Simulation summary

With GGA-PBEsol, we obtain for monoclinic ordered WGe0.8Si1.2 in No. 8 (+2% isotropic strain within the (001) plane) an electronic density of states near the Fermi level (within about 0.4 eV) of 0.190 states/eV per atom, a strain energy Es of 16.71 meV per atom and an average in-plane stress (tensile positive) of 9.132 GPa. With GGA-PBEsol, we obtain for rhombohedral HTaO3 in No. 148 an average volume per atom of 11.3 Å3/atom. With PBE+D3(BJ), we obtain for Ag7In3 in P3m1 (-1.5% biaxial strain in the (0001) plane) an electronic density of states near the Fermi level (within about 0.2 eV) of 0.324 states/eV per atom and an average in-plane stress (tensile positive) of -2.274 GPa. With GGA-PBEsol, we obtain for tetragonal ordered Sc0.5Al0.5N in No. 123 a lowest ω_opt(Γ) (< 0 if imaginary) of 183.3 cm^-1. Calculations on orthorhombic Sn2GeSiO8 in No. 65 with GGA-PBEsol yield a reciprocal of the direction-averaged inverse hole effective mass of 1.362 m0. With GGA-PBE, we obtain for WSiAs in P4/nmm an electronic density of states near the Fermi level (within about 0.2 eV) of 0.523 states/eV per atom, a GH of 81.77 GPa, a VRH-averaged elastic modulus E of 211.1 GPa, a c11 of 228.7 GPa, a c12 of 145.6 GPa and a c13 of 122.0 GPa. Calculations on hexagonal Sc2LuAlO6 in No. 187 (uniaxial strain ε = -3% along [0001]) with GGA-PBEsol yield a ⟨ε⊥⟩ of 0.823 %. With PET-OMAD-S (machine-learned potential), we obtain for rhombohedral InAlS3 in No. 148 a GH of 35.93 GPa, a VRH-averaged elastic modulus E of 94.82 GPa, a c11 of 149.2 GPa, a c12 of 68.28 GPa, a c13 of 54.24 GPa and a c33 of 138.6 GPa. With GGA-PBE, we obtain for tetragonal ScGa2AlN4 in No. 111 a lowest ω_opt(Γ) (< 0 if imaginary) of 180.1 cm^-1, an average electronic part of the relative permittivity of 6.033, a n_avg (long-wavelength limit, mean over directions) of 2.456 and a birefringence (ne − no) of -0.025. With rev-vdW-DF2, we obtain for trigonal Pb2CdI6 in No. 156 a ΔHf of -0.89 eV atom⁻¹. Calculations on monoclinic Pt2Ni2SiGe3 in No. 6 (uniaxial strain ∥ [001]: +1%, transverse dimensions constant) with GGA-PBEsol yield an electronic density of states near the Fermi level (within about 0.2 eV) of 0.373 states/eV per atom, a strain energy Es of 0.752 meV per atom and a uniaxial normal stress (compression negative) of 2.214 GPa. With rSCAN, we obtain for Sr2PbNbO6 in P4/mmm (on the lattice of Sr2TiNbO6) a computed band gap Eg of 0.00 eV. Calculations on hexagonal ordered Hf0.5Zr0.5N in No. 187 (+3% isotropic strain within the (11-20) plane) with GGA-PBE yield an ε⊥ (normal to the (11-20) plane) of -1.485 %. Calculations on R8 Si in No. 148 (+2% isotropic strain within the (0001) plane) with GGA-PBEsol yield an average volume per atom of 18.6 Å3/atom. Experimentally, unstrained Si (Fd-3m) has a volume of 20.02 Å³/atom (298 K, diffraction). With GGA-PBE, we obtain for orthorhombic TaTi2PtSi4 in No. 47 an average volume per atom of 15.1 Å3/atom. With SevenNet-0 (machine-learned potential), we obtain for monoclinic Ga3AlAs2Bi2 in No. 8 a ΔHf of -0.13 eV atom⁻¹. Calculations on cubic La2RuTiO6 in No. 225 with r²SCAN yield a computed lowest direct band-gap energy E_dir of 1.192 eV. Calculations on trigonal InYO3 in No. 156 with MACE-MPA-0+D3(BJ) (machine-learned potential) yield a ΔHf of -2.69 eV atom⁻¹. With DFT-LDA, we obtain for AgCuAl6 in P4/mmm an electronic density of states near the Fermi level (within about 0.2 eV) of 0.353 states/eV per atom. With revPBE, we obtain for Hf2Si4CGe5 in P3m1 an electronic density of states near the Fermi level (within about 0.4 eV) of 0.555 states/eV per atom. With GGA-PBEsol, we obtain for monoclinic YSc5N6 in No. 10 a lattice constant a of 5.565 Å, a lattice parameter b of 3.212 Å, a lattice parameter c of 7.864 Å, a crystallographic density Dx of 4.699 g/cm^3, an average nearest-neighbor distance of 2.240 Å and an angle between the a and c axes of the conventional cell of 90.02 degrees. With GGA-PBE, we obtain for monoclinic RuPtNi2Si4 in No. 6 (uniaxial strain ε = +3% along [100]) an electronic density of states near the Fermi level (within about 0.2 eV) of 0.294 states/eV per atom, a strain energy Es of 6.213 meV per atom and a uniaxial normal stress (compression negative) of 5.331 GPa. With GGA-PBE, we obtain for rhombohedral ordered Zr0.25Ti0.75N in No. 166 (-1.5% isotropic strain within the (0001) plane) a computed band gap Eg of 0.00 eV. Calculations on wurtzite CdTe in P63mc (+1% biaxial strain in the (0001) plane, other dimensions held) with GGA-PBEsol yield a lowest ω_opt(Γ) (< 0 if imaginary) of 25.89 cm^-1.